Calculated properties

crystal; space group; case; functional; remark; result; observed
CrIr2; -; (001) film, about 8 Å thick ({0001} on the underlying hexagonal axes); HSEsol; -; electron work function 5.37 eV; -
Ca4GeSe5; I4, no. 79; -; B3LYP; -; "computed largest Eg near the Fermi energy 3.658 eV; computed ε(lowest unoccupied) − ε(highest occupied) 3.658 eV"; -
AuSbTl; Pna2_1, no. 33; -; AM05; doubtful: it includes the strain energy of another functional's geometry; enthalpy of formation 0.00 eV per atom; -
Fe6Ga6Y; Immm, no. 71; neutral Fe vacancy defect (site 2 of 2), 26-atom cell, from the pure elements; r2SCAN; doubtful; formation energy 1.87 eV; -
FePt2Zn; P4/mmm; (110) surface, 7.8 Å film; PBEsol+DMFT; -; "largest lasting magnetic moment of any d shell in the paramagnetic regime 2.858 Bohr magnetons; highest instantaneous on-site magnetic moment of the d electrons 2.989 Bohr magnetons"; -
S3Zr; P2_1/m, no. 11; substitutional Mg on the Zr site, 1 in 8; LDA; -; "computed largest Eg near the Fermi energy 0.774 eV; computed ε(lowest unoccupied) − ε(highest occupied) 0.121 eV"; undoped S3Zr (P21/m): band gap 1.91 eV
Be2GeP4Sn; I-4, no. 82; -; PBEsol; -; elastic Debye temperature θD 485.0 K; -
Al5NbTi4; Cm, no. 8; substitutional Si on the Al site (next to 6 Al, 2 Nb and 4 Ti), 1 in 15; r2SCAN; -; "a-axis length 17.39 Å; lattice parameter b 2.899 Å; c lattice constant 6.656 Å; average distance from the dopant site to its 12 nearest neighbors 2.820 Å; volumetric strain based on volume per atom -0.688 %"; -
CdCl4K2; C2/m, no. 12; (100) surface, 22.9 Å film; LDA; -; ionisation energy 6.31 eV; -
CsNbTe4Tl2; I-42m, no. 121; (001) surface, 18.0 Å film; MGGAC; -; EA 3.69 eV; -
HMgN; Ama2, no. 40; -; LAK; doubtful: it includes the strain energy of another functional's geometry; enthalpy of formation -0.76 eV per atom; -
C4SiTi2W; P3m1, no. 156; -; PBEsol; -; near-Fermi-level density of states (DOS, window half-width ≈ 0.4 eV) 0.349 states/eV per atom; -
Y2MnSe4; I41/amd; Fe substituting for Mn, 1 in 4; r2SCAN; -; "M_tot per cell 19 Bohr magnetons; highest spin magnetic moment among all atomic sites 4.504 Bohr magnetons"; -
Cd4SSe2Te; Pm, no. 6; -; PBEsol; -; "direction-averaged hole mass mh (harmonic mean) 0.160 m₀; mixing enthalpy with respect to P3m1 Cd2SeS and P3m1 Cd2TeSe 2.516 meV per atom"; -
As4Ga3In2Sb; Cm, no. 8; neutral Cu interstitial, 30-atom cell; PBEsol; -; computed ε(lowest unoccupied) − ε(highest occupied) 0.000 eV; -
SrCuCo2F8; Cmmm; (010) surface, 7.2 Å film; HSE06; -; ionisation energy 7.10 eV; -
Se4Sr5Te; I4/m, no. 87; substitutional As on the Se site, 1 in 16; HSE06; -; substitution energy 3.06 eV; -
AsHRb2Zn; P2_1/m, no. 11; substitutional Ga on the Zn site, 1 in 6; MS-PBEl; doubtful: it includes the strain energy of another functional's geometry; substitution energy 0.51 eV; -
Hg2Te3Zn; I-4m2, no. 119; (100) surface, 11.2 Å film; TM; -; EA 4.13 eV; -
Al6Ti; C2/m, no. 12; (100) surface, 4.7 Å film; TM; -; electron work function 3.94 eV; -
VPt3Te8; P-3m1; Bi substituting for Pt (site 2 of 2), 1 in 9; rVV10; -; substitution energy 1.42 eV; -
AgAl; -; (100)-cut slab, about 9 Å thick ({110} on the underlying cubic axes), with In for the outermost Al; vdW-DF2; doubtful; near-Fermi-level density of states (DOS, window half-width ≈ 0.2 eV) 0.372 states/eV per atom; -
SiTaV; P4/nmm, no. 129; -; PET-OMat-S (machine-learned potential); -; "VRH shear modulus G 76.80 GPa; E_VRH 204.2 GPa; c11 245.6 GPa; c12 221.8 GPa; c13 118.9 GPa; c33 390.1 GPa"; -
BiCaMg2P; P3m1, no. 156; neutral antisite Mg on the Ca sublattice, 45-atom cell, from the pure elements; MACE-MPA-0 (machine-learned potential); -; formation energy 1.81 eV; -